Computed values

Calculations on BaGe2O3 (Imma) with HSE06 yield a calculated band gap of 2.09 eV.
Calculations on Cd₄MnSe₂Te₃ (No. 44) with PBEsol (remark: not the ground state) yield a lowest optical phonon at the zone centre (negative if imaginary) of 28.22 cm⁻¹.
Calculations on Sc3C2 (P-3m1) with r²SCAN (remark: without LO-TO splitting) yield a highest zone-center phonon frequency of 614 cm-1.
Calculations on Al₃CoTi₂ (No. 166) with LDA yield a volume of 14.1 Å³/atom.
Calculations on ZrO2 (P42/nmc) with PET-OMat-S+D3(BJ) (machine-learned potential) yield a volume of 11.3 Å³/atom. Experiment gives it a volume of 11.13 Å³/atom (diffraction).
Calculations on Ar (P63/mmc) (at 3 GPa) with HSE06+BSE yield a binding energy of the lowest direct exciton of 1.599 eV, an energy of the lowest bright exciton of 9.144 eV and a refractive index at 589 nm with excitons of 1.503. In the lab, Ar (Fm-3m) at ambient pressure shows an exciton binding of 2.06 eV (by optical transmission). In the lab, Ar (solid, Fm-3m) at ambient pressure shows a refractive index of 1.29 (at 488 nm, 60 K).
With LDA, we obtain for MgSSc₂SeTe₂ (No. 1) a volume of 29.8 Å³/atom.
Calculations on Sc3GaO (Pm-3m) with HSE06 yield a density of states within about 0.4 eV of the Fermi level of 0.516 states/eV per atom.
Calculations on ordered In₀.₅Al₀.₅N (No. 156) (P = 4 GPa) with r²SCAN yield a change in volume of -2.255 %.
Calculations on I₄OTlW (No. 12) with r2SCAN+rVV10 yield a density of states within about 0.4 eV of the Fermi level of 0.445 states/eV per atom and a highest zone-centre vibration of the computed cell of 390.6 cm⁻¹.
Calculations on YZrIn (P63/mmc) with WC yield a density of states within about 0.2 eV of the Fermi level of 1.471 states/eV per atom.
With DSH, we obtain for Hf2ZrSe6 (Cm) a calculated band gap of 1.20 eV.